Within SCC-DFTB (tight binding), Ag (space group Fm-3m) (+2% uniaxial strain along [110]) is found to have an atomic volume of 19.3 Å3/atom. In experiments on unstrained Ag (Fm-3m), the volume is 17.05 Å³/atom (293 K, diffraction). Within MACE-MPA-0 (machine-learned potential), Cd2Mn5Te7 (cadmium manganese telluride) (space group R3m) (remark: not the ground state) is found to have an atomic volume of 34.1 Å3/atom. Within hybrid DFT (HSE06), Nb2Hf2TiTaSi4 (space group P2/m) is found to have an atomic volume of 16.2 Å3/atom. CaMgRh2N2 (space group Fmmm) was studied in DFT-PBEsol, where its atomic volume equals 14.2 Å3/atom. the Pt-Al compound Pt2Al3 (space group P-3m1) was studied in MACE-MPA-0 (machine-learned potential), where its atomic volume equals 16.2 Å3/atom. the Nb-W-Mo compound NbWMo4 (space group Cmm2) was studied in hybrid DFT (HSE06), where its atomic volume equals 15.8 Å3/atom. BeAu2 (space group I4/mmm) was studied in SCAN+rVV10, where its atomic volume equals 13.8 Å3/atom. the In-Zn-Ga compound InZnGa6 (space group P4/mmm) was studied in PET-OMat-S (machine-learned potential), where its atomic volume equals 19.7 Å3/atom. CaRbCsClI3 (space group Imm2) was studied in DFT-PBEsol, where its atomic volume equals 43.3 Å3/atom. the Mo-Pd-Al compound MoPd6Al (space group P4/mmm) was studied in hybrid DFT (HSE06), where its atomic volume equals 14.7 Å3/atom. SnGeSi2O8 (space group Cmmm) was studied in DFT (LDA), where its atomic volume equals 9.0 Å3/atom. Within HSE06+D3, Li2H6PtO6 (space group P-3) (under biaxial strain of -2.25% in the (0001) plane) is found to have an atomic volume of 7.0 Å3/atom. LaNi2Ge2 (lanthanum nickel germanide) (space group I4/mmm) was studied in DFT-PBEsol, where its atomic volume equals 16.9 Å3/atom. Mo2H (molybdenum hydride) (space group C2/m) was studied in DFT-PBEsol, where its atomic volume equals 11.0 Å3/atom. Ta2SiB (space group P63/mmc) was studied in PET-OMat-S (machine-learned potential), where its atomic volume equals 14.4 Å3/atom. Within SG4, CsInTe2 (cesium indium telluride) (space group I-4m2) is found to have an atomic volume of 38.9 Å3/atom. Experimentally, CsInTe2 (C2/c) has a volume of 42.56 Å³/atom (293 K, diffraction). Within rVV10, InAlSe3 (indium aluminum selenide) (space group C2/m) is found to have an atomic volume of 27.4 Å3/atom. Within DFT (r2SCAN), KHBr2 (space group R-3m) (-3.6% uniaxial strain along [1-100]) is found to have an atomic volume of 35.8 Å3/atom. the Li-Ag-Al compound LiAg2Al (space group Fm-3m) was studied in PET-OMat-S (machine-learned potential), where its atomic volume equals 15.9 Å3/atom. When it is measured, the volume is 15.74 Å³/atom (diffraction). Within r2SCAN+rVV10+SOC, Sn2ZrS2Se4 (space group C2/m) is found to have an atomic volume of 25.3 Å3/atom. α-IrV (space group Cmmm) (under uniaxial strain of -2.4% in the [010] direction) was studied in DFT (r2SCAN), where its atomic volume equals 13.5 Å3/atom. In the lab, unstrained IrV (Cmmm) shows a volume of 13.67 Å³/atom (diffraction). Within DFT-PBEsol, the Sc-Co-In compound Sc2CoIn (space group P4/mmm) (under biaxial strain of -1.5% in the (100) plane) is found to have an atomic volume of 17.9 Å3/atom. Within HISS, Nb3B4 (niobium boride) (space group Immm) is found to have an atomic volume of 10.2 Å3/atom. As measured, Nb3B4 (Immm) has a volume of 10.97 Å³/atom (diffraction). Within PBE0, KNCO (space group R3m) is found to have an atomic volume of 20.3 Å3/atom. Within r2SCAN+D3(BJ), Hf4ZnP (hafnium zinc phosphide) (space group I422) is found to have an atomic volume of 18.2 Å3/atom. Mo2SnP (space group Pmn21) was studied in PET-MAD-S 1.6 (machine-learned potential), where its atomic volume equals 17.1 Å3/atom. delta-WN (space group P-6m2) (-1% biaxial strain in the (10-10) plane) was studied in hybrid DFT (HSE06), where its atomic volume equals 9.9 Å3/atom. In experiments on unstrained WN (P-6m2), the volume is 10.23 Å³/atom (diffraction). Mg4Hg2SeTe5 (space group P3m1) (under uniaxial strain of -0.8% in the [11-20] direction) was studied in DFT (r2SCAN), where its atomic volume equals 33.2 Å3/atom. Cu2BeSiS4 (space group I-42m) was studied in HSE12, where its atomic volume equals 16.7 Å3/atom. ScGd5TeO12 (space group P1) was studied in MACE-MPA-0 (machine-learned potential), where its atomic volume equals 14.1 Å3/atom. SbP (space group P-3m1) was studied in optB88-vdW, where its atomic volume equals 28.8 Å3/atom. Cu2AuIn (space group P4/mmm) was studied in AM05, where its atomic volume equals 15.0 Å3/atom.